Simulation summary

perovskite potassium zinc trifluoride (space group Pm$\bar{3}$m), -0.75% uniaxial strain along [001] by PET-OMat-S (machine-learned potential) -> V/N 14 Å3/atom [measured: unstrained KZnF3 (Pm-3m): volume = 13.29 Å³/atom (diffraction)]
Mo1 O5 W1 (space group Amm2) by DFT (r2SCAN) -> V/N 13 Å3/atom
MgS (space group P63mc), +1.2% biaxial strain in the (0001) plane by PBE+D3 -> V/N 23 Å3/atom [measured: unstrained MgS (Fm-3m): volume = 17.61 Å³/atom (diffraction)]
InF3 (space group R-3c) by DFT (PBEsol) -> V/N 15 Å3/atom [measured: volume = 15.19 Å³/atom (diffraction)]
Co7 Ir1 (space group P$\bar{6}$m2), -1.5% biaxial strain in the (0001) plane by DFT (PBEsol) -> V/N 11 Å3/atom
Fe2GeSi (space group P-6m2), +1% biaxial strain in the (0001) plane by DFT (PBEsol) -> V/N 13 Å3/atom
CaCu5-type YCo$_5$, +1.5% biaxial strain in the (0001) plane by PET-OMat-S (machine-learned potential) -> V/N 14 Å3/atom [measured: unstrained YCo5 (P6/mmm): volume = 14.02 Å³/atom (diffraction)]
Ni1 Zr2 (space group I4/mcm), at 4 GPa by EAM (force field) -> V/N 17 Å3/atom [measured: Ni1 Zr2 (I4/mcm) at ambient pressure: volume = 18.47 Å³/atom (diffraction)]
Ge3 Ni3 Ru1 Si1 (space group Pm), +2.4% biaxial strain in the (001) plane by DFT (PBEsol) -> V/N 14 Å3/atom
Sc4Pt5Ni2Ge2 (space group Pbam) by DFT (PBE) -> V/N 16 Å3/atom
Cs2PbZnBr6 (space group Pmm2), at 2 GPa by PET-OMat-S (machine-learned potential) -> V/N 35 Å3/atom
B2 MgAg by DFT (LDA) -> V/N 17 Å3/atom [measured: volume = 17.64 Å³/atom (diffraction)]
Ga5BAs6 (space group P3m1) by DFT (PBEsol) -> V/N 21 Å3/atom
Hf1 Na1 Se1 Te1 (space group R3m), at 8 GPa by MACE-MPA-0 (machine-learned potential) -> V/N 22 Å3/atom
oxovanadium(V) phosphate (space group C2/c) by DFT (PBEsol) -> V/N 11 Å3/atom [measured: VPO5 (Pnma): volume = 11.87 Å³/atom (diffraction)]
niobium iron antimonide half-Heusler by PBEsol+U -> V/N 17 Å3/atom
indium monoiodide (space group Cmcm), -1.6% uniaxial strain along [010] by DFT (r2SCAN) -> V/N 37 Å3/atom [measured: unstrained InI (Cmcm): volume = 37.20 Å³/atom (diffraction)]
ordered AgCl$_{0.5}$Br$_{0.5}$ (space group R$\bar{3}$m), -1.5% biaxial strain in the (0001) plane by PET-OMat-S (machine-learned potential) -> V/N 23 Å3/atom
Bi1 I1 Mg1 Zn1 (space group P3m1) by DFT (LDA) -> V/N 33 Å3/atom
C4 Si3 W1 (space group P3m1) by GFN1-xTB (tight binding) -> V/N 12 Å3/atom
As2 Cu1 O8 Zn2 (space group P$\bar{1}$), +0.75% biaxial strain in the (010) plane by DFT (PBEsol) -> V/N 12 Å3/atom [measured: unstrained As2 Cu1 O8 Zn2 (P-1): volume = 12.04 Å³/atom (diffraction)]
γ-cuprous iodide, -2% biaxial strain in the (111) plane by DFT (PBE) -> V/N 28 Å3/atom [measured: unstrained CuI (F-43m): volume = 29.08 Å³/atom (diffraction)]
rutile titanium(IV) oxide, +1% biaxial strain in the (001) plane by MACE-MPA-0 (machine-learned potential) -> V/N 11 Å3/atom [measured: unstrained TiO2 (P42/mnm): volume = 10.41 Å³/atom (diffraction)]
Cu1 Mo9 Ni1 Pt1 (space group P4mm), +2.4% biaxial strain in the (001) plane by DFT (r2SCAN) -> V/N 15 Å3/atom